With CHGNet 0.3.0 (machine-learned potential), we obtain for cubic CsRbPtI₆ (F-43m) (-2.4% biaxial strain parallel to (111)) a volume per atom of 42.2 Å³ per atom. Calculations on cubic VN with PBE yield an average DOS within approximately ±0.2 eV of the Fermi level of 0.850 states/eV per atom, a G_H of 161.4 GPa, an E_VRH of 413.8 GPa, a single-crystal elastic constant C12 of 164.2 GPa, a single-crystal elastic constant C44 of 128.0 GPa and a Voigt-Reuss-Hill Poisson ratio ν_VRH of 0.282. Experimentally, it has a shear modulus of 142 GPa (NaCl type) and a Young's modulus of 357 GPa (NaCl type). Experimentally, VN (Fm-3m) has a Poisson's ratio of 0.256 (film, VRH average of measured elastic constants). Experimentally, VN (cubic, Fm-3m) has a C12 of 121 GPa (epitaxial single-crystal film on MgO(001), 1.2 um thick, SAW velocity directional variation) and a C44 of 138 GPa (epitaxial single-crystal film on MgO(001), 1.2 um thick, SAW velocity directional variation). Calculations on monoclinic ordered CaW₀.₅Mo₀.₅O₄ (C2) (+0.5% biaxial strain parallel to (010)) with PBE yield a volume per atom of 14.3 Å³ per atom. With GLLB-SC, we obtain for Zn2Ga3AlO8 (R-3m) (+1.5% biaxial strain in the (0001) plane) a calculated minimum direct energy gap of 4.872 eV. Calculations on ZnCdSeTe (Pmm2) (-1% uniaxial strain along [010]) with PET-OMat-S (machine-learned potential) yield a volume per atom of 29.6 Å³ per atom. Calculations on trigonal Hf₅VC₄ (P-3m1) with PBEsol yield a volume per atom of 14.1 Å³ per atom. Calculations on monoclinic ordered GeS₀.₂₅Se₀.₇₅ (Pm) with rev-vdW-DF2 yield an orientationally averaged effective hole mass (harmonic average) of 0.491 mₑ. Calculations on orthorhombic TiNbTa₂Si₈ (C222) (-3.6% biaxial strain parallel to (010)) with PET-OMat-S (machine-learned potential) yield an elastic strain energy of 56.80 meV atom⁻¹ and a direction-averaged in-plane stress σ_ip (positive for tension) of -18.27 GPa. Calculations on tetragonal Zr₄CrC₂N₃ (I4/mmm) (lattice fixed to that of Zr₄TiC₂N₃) with PBEsol yield a spin polarisation in the vicinity of the Fermi level of 13.56 %. Calculations on AgCu5Sn2 (Pm) (+3% biaxial strain in the (100) plane, other dimensions held) with PBEsol yield a calculated band gap of 0.00 eV. With PBE, we obtain for CdCuSb (F-43m) a volume per atom of 21.7 Å³ per atom. Calculations on CGeSi10 (Cm) with MACE-MPA-0 (machine-learned potential) yield an incompressibility of 77 GPa. With r2SCAN, we obtain for trigonal Ga₂NP (P3m1) (-0.5% biaxial strain parallel to (0001)) an average DOS within approximately ±0.2 eV of the Fermi level of 0.068 states/eV per atom. With HSE06@PBE, we obtain for Sb2Se2Te (R-3m) a calculated band gap of 0.44 eV. With PBEsol, we obtain for rhombohedral Ga₈P₃NAs₄ (R3m) an incompressibility of 80 GPa. Calculations on GeSe (Fm-3m) (on the lattice of SnSe) with PBE yield a Voigt-Reuss-Hill Poisson ratio ν_VRH of 0.075, a polycrystalline longitudinal elastic wave velocity v_l of 3.539 km/s, an isotropic aggregate V_S of 2.398 km/s and a Debye temperature from elastic constants of 257.2 K. With PBEsol, we obtain for cubic Sn₄Ge₃C (P-43m) ([111] axis strained uniaxially by +2.4%) an elastic strain energy of 4.190 meV atom⁻¹ and a σ (uniaxial, tension positive) of 2.353 GPa. Calculations on Si5C4Ge (I-4m2) (+0.5% uniaxial strain along [001]) with MACE-MPA-0 (machine-learned potential) yield an elastic strain energy of 0.175 meV atom⁻¹ and a σ (uniaxial, tension positive) of 0.925 GPa. With Stillinger-Weber (force field), we obtain for trigonal ordered Cd₀.₇₅Hg₀.₂₅S (P3m1) a volume per atom of 24.9 Å³ per atom. With CHGNet 0.3.0 (machine-learned potential), we obtain for GeWO5 (I4mm) (remark: without LO-TO splitting) a highest phonon wavenumber at q = 0 (without LO–TO splitting) of 1037 cm⁻¹. Calculations on monoclinic ordered Ga₀.₇₅Al₀.₂₅P₀.₅As₀.₅ (Pm) (-1.6% biaxial strain parallel to (001)) with LDA yield a volume per atom of 20.5 Å³ per atom. With HSE03, we obtain for CdSb4Te7 (P-3m1) (on the lattice of GeSb4Te7) a calculated band gap of 0.27 eV. With rev-vdW-DF2, we obtain for trigonal ordered NbS₀.₅Se₀.₅Te (P3m1) an average DOS within approximately ±0.2 eV of the Fermi level of 1.179 states/eV per atom. With LDA, we obtain for trigonal ordered AlTe₀.₂₅Se₀.₅S₀.₂₅ (P3m1) (+1.6% strain along [1-100], no Poisson relaxation) an effective mass of electrons of 0.45 mₑ.